First-principles data

DFT (PBE) run on cubic intermetallic ZrRh (Pm-3m) (remark: without LO-TO splitting) finished: top zone-centre optical mode = 154 cm^-1
DFT-LDA run on rutile MgF2 (P42/mnm), -3.6% biaxial strain in the (001) plane (remark: without LO-TO splitting) finished: top zone-centre optical mode = 578 cm^-1 [experimental value: unstrained MgF2 (P42/mnm): highest zone-centre phonon = 515 cm⁻¹ (polarized Raman scattering at room temperature)]
Tersoff (force field) run on Si-I (remark: without LO-TO splitting) finished: top zone-centre optical mode = 536 cm^-1 [experimental value: highest zone-centre phonon = 520 cm⁻¹ (Raman scattering)]
MACE-MPA-0 (machine-learned potential) run on tetragonal intermetallic HfAu₂ (I4/mmm), at 4 GPa (remark: without LO-TO splitting) finished: top zone-centre optical mode = 154 cm^-1
GFN1-xTB (tight binding) run on Ge2Si3 (R-3m) (remark: without LO-TO splitting) finished: top zone-centre optical mode = 434 cm^-1
Stillinger-Weber (force field) run on trigonal ordered HgS₀.₂₅Se₀.₅Te₀.₂₅ (P3m1) (remark: without LO-TO splitting) finished: top zone-centre optical mode = 330 cm^-1
DFT (PBEsol) run on rhombohedral Ta₂CS (R-3m), -3.6% biaxial strain in the (10-10) plane (remark: without LO-TO splitting) finished: top zone-centre optical mode = 768 cm^-1
PET-MAD-S 1.6+D3(BJ) (machine-learned potential) run on tetragonal LaOBiS₂ (P4/nmm), +1.5% uniaxial strain along [110], other dimensions held (remark: without LO-TO splitting) finished: top zone-centre optical mode = 492 cm^-1
DFT (PBEsol) run on tetragonal HfGeO₄ (P-42₁m) (remark: without LO-TO splitting) finished: top zone-centre optical mode = 812 cm^-1
DFT (PBE) run on cubic lithium zinc phosphide LiZnP (F-43m), -2% biaxial strain in the (001) plane (remark: without LO-TO splitting) finished: top zone-centre optical mode = 380 cm^-1 [experimental value: unstrained LiZnP (F-43m): highest zone-centre phonon = 363 cm⁻¹ (Raman scattering)]
DFT (PBE) run on tetragonal cesium niobium oxide Cs₃NbO₈ (I-42m) (remark: without LO-TO splitting) finished: top zone-centre optical mode = 880 cm^-1 [experimental value: highest zone-centre phonon = 835 cm⁻¹ (powder, room-temperature Raman)]
DFT (PBE) run on monoclinic hafnium tin oxide HfSnO₄ (P2₁/m) (remark: without LO-TO splitting) finished: top zone-centre optical mode = 664 cm^-1